Simulation summary

Q: What does DFT-LDA give for VYS4 (space group P-1)?
A: The calculated direct band gap is 1.211 eV.

Task: estimate the GW (G₀W₀@HSE06) result for BSb (space group P42/mnm).
Answer: calculated direct band gap 1.411 eV

Q: What does HSE06 hybrid DFT give for wurtzite beryllium monosulfide (+0.75% biaxial strain in the (11-20) plane)?
A: The calculated direct band gap is 6.226 eV.

Q: What does evGW@r2SCAN give for C2HgN2S2 (space group P2_1/c) (on the lattice of C2HgN2Se2)?
A: The calculated direct band gap is 5.778 eV.

Task: estimate the N12-SX result for barium zinc oxide (space group Cmcm) (+3% biaxial strain in the (010) plane, other dimensions held).
Answer: calculated direct band gap 3.673 eV

Q: What does HSE06 hybrid DFT give for Sn2ZnCdSb4 (space group I-4) (at 4.5 GPa)?
A: The calculated direct band gap is 0.706 eV.

Task: estimate the HSE06 hybrid DFT result for BiHgNaBr3Cl3 (space group P1).
Answer: calculated direct band gap 4.167 eV

Q: What does r2SCAN meta-GGA give for Cu2InGaSe4 (space group I-4)?
A: The calculated direct band gap is 0.313 eV.

Task: estimate the DD-r2SCANH result for InTlK2Cl8 (space group I-4).
Answer: calculated direct band gap 5.896 eV

Q: What does HSE06 hybrid DFT give for ScCdAlO4 (space group R3m) (on the lattice of ScZnAlO4)?
A: The calculated direct band gap is 4.235 eV.

Q: What does PBEsol+SOC give for GaAl3P3As (space group P3m1)?
A: The calculated direct band gap is 1.391 eV.

Task: estimate the DD-PBE0 result for LaFBrI (space group R3m).
Answer: calculated direct band gap 4.933 eV

Q: What does r2SCANh give for Sn2CdMgAs4 (space group I-4)?
A: The calculated direct band gap is 0.914 eV.

Task: estimate the HSEsol result for AlCd2AgTe4 (space group I-42m) (at 1.5 GPa).
Answer: calculated direct band gap 1.897 eV

In the lab, Al0.75Ga0.25N (alloy, wurtzite, P63mc) shows a band gap of 5.25 eV (film, 300 K, deep-UV photoluminescence).
Task: estimate the evGW0@PBEsol result for GaAl3N4 (space group Amm2) (+2% uniaxial strain along [100]).
Answer: calculated direct band gap 4.591 eV

Q: What does DD-RSH-CAM+SOC give for SnPb4S4Se (space group R3m) (remark: doubtful: the gap is so narrow that the bands may be crossed or inverted)?
A: The calculated direct band gap is 0.112 eV.

Task: estimate the HSE06 hybrid DFT result for Al3InAsSb3 (space group Cm).
Answer: calculated direct band gap 1.007 eV

Q: What does HSE06+D3 give for silicon(IV) bromide (space group I-42m) (at 2 GPa)?
A: The calculated direct band gap is 5.452 eV.

Q: What does HSE06 hybrid DFT give for B5N2P2As (space group R3m)?
A: The calculated direct band gap is 1.416 eV.

Task: estimate the HSE06 hybrid DFT result for Sr4GeTe5 (space group I4/mmm) (on the lattice of Sr4SnTe5).
Answer: calculated direct band gap 1.633 eV

Q: What does GW (G₀W₀@r2SCAN) give for SnCd2Te3 (space group Pmn21)?
A: The calculated direct band gap is 2.209 eV.

Task: estimate the CAM-B3LYP result for B2PSb (space group R3m) (at 4 GPa).
Answer: calculated direct band gap 5.194 eV

Task: estimate the HSE06 hybrid DFT result for B5Bi2As2Sb (space group R3m) (+2% biaxial strain in the (0001) plane, other dimensions held).
Answer: calculated direct band gap 0.820 eV

Q: What does RS-DDH+SOC give for magnesium fluorotitanate (space group Fm-3m)?
A: The calculated direct band gap is 9.811 eV.

Q: What does HSE06+D3 give for elemental fluorine (space group R-3m) (remark: doubtful: two programs disagree under rVV10)?
A: The calculated direct band gap is 6.071 eV.

Task: estimate the HSE06 hybrid DFT result for Rb2NaScCl6 (space group Fm-3m) (on the lattice of Rb2NaAlCl6).
Answer: calculated direct band gap 5.608 eV

Q: What does evGW@r2SCAN give for In2GaAl2P5 (space group I-4m2)?
A: The calculated direct band gap is 2.321 eV.

Task: estimate the GGA-PBEsol result for inverse perovskite rubidium auride oxide (remark: doubtful: the gap is so narrow that the bands may be crossed or inverted).
Answer: calculated direct band gap 0.168 eV

Q: What does HSE06 hybrid DFT give for ordered AlP0.5Sb0.5 (space group Cm)?
A: The calculated direct band gap is 1.522 eV.

Measurements on unstrained TaLa3O7 (orthorhombic weberite, Cmcm) find a band gap of 4.6 eV.
Task: estimate the GGA-PBEsol result for weberite-type TaLa3O7 (space group Cmcm) (+1% uniaxial strain along [100]).
Answer: calculated direct band gap 3.590 eV

Task: estimate the GGA-PBEsol result for Al2GaAs3 (space group P3m1) (+2.4% biaxial strain in the (11-20) plane).
Answer: calculated direct band gap 0.692 eV

Q: What does r2SCAN+D4 give for KAgH2 (space group R3m)?
A: The calculated direct band gap is 1.887 eV.